[GGA-PBEsol] wurtzite CdS (10-10), 3.6 Å thick: electron affinity = 3.77 eV; vs experiment: CdS (P63mc): electron affinity = 4.5 eV
[GGA-PBEsol] GeSiO4 [Cmmm], (010) surface, 15.3 Å film: electron affinity = 5.38 eV
[HSEsol] In2GaAs3 [P3m1], (11-20) surface, 6.3 Å film: electron affinity = 4.53 eV
[HSE06@PBE] W2S3Se, neutral Se-on-S antisite (site 2 of 3) in a sheet, 36-atom cell (remark: doubtful): electron affinity = 3.07 eV
[GGA-PBE] Mg2ZnO3 [Immm], (010) surface, 8.6 Å film: electron affinity = 2.64 eV
[GGA-PBE] tetragonal LiBGeO4 (100) [No. 82], 9.0 Å thick: electron affinity = 3.86 eV
[GGA-PBE] orthorhombic ZnHg2Te3 (010) [No. 44], 20.6 Å thick: electron affinity = 4.62 eV
[MS2] zinc-blende GaP [F-43m], (110) surface, 9.6 Å film: electron affinity = 4.43 eV; vs experiment: electron affinity = 3.74 eV ((110) face, photoemission ionisation energy less the band gap)